First-principles data

PET-OMat-S (machine-learned potential) gives Co5 Mn2 Ni1 in P4/mmm a volume per atom of 10.8 Å³/atom. PBE predicts that NdNiGe3 in Cmmm has a volume per atom of 19.1 Å³/atom. Measurements on unstrained SiO2 (phase not stated) find a band gap of 9.0 eV (indirect). PBE+D3(BJ) gives SiO2 in P6222 (+1% uniaxial strain along [0001]) a calculated bandgap energy of 5.72 eV. PBEsol predicts that ordered Mg0.5Hg0.5S in P-4m2 has a C13 of 51.92 GPa, a C33 of 65.22 GPa, a C44 of 24.56 GPa, a Poisson's ratio (Voigt–Reuss–Hill average) of 0.370, a longitudinal acoustic velocity (polycrystalline average) of 4.016 km s⁻¹ and an aggregate shear-wave velocity VS of 1.824 km s⁻¹. PBE gives Heusler NbRu2Al a lowest zone-center optical phonon frequency (negative if imaginary) of 194.4 cm^-1. MACE-MPA-0 (machine-learned potential) predicts that HfZr3S8 in P4/mmm has a C44 of 0.88 GPa. MACE-MPA-0+D3(BJ) (machine-learned potential) gives Bi3 O6 Sc1 in R3 a bulk modulus B of 97 GPa. PBE predicts that Cs2 Ni1 O2 in I4/mmm has a maximum local spin moment of 1.249 μB. PBE predicts that Cl2 F4 K2 Re1 in P4/mmm has a volume per atom of 22.4 Å³/atom. rev-vdW-DF2 gives GePb2C2 in R3m a volume per atom of 19.1 Å³/atom. Experiment gives ZrO2 (Pca21) a volume of 11.28 Å³/atom (diffraction). PBE predicts that ferroelectric orthorhombic ZrO2 has a volume per atom of 11.6 Å³/atom. PBEsol gives C14 ZrOs2 (at p = 4.5 GPa) a DOS near EF (about ±0.4 eV) of 0.885 states/eV per atom.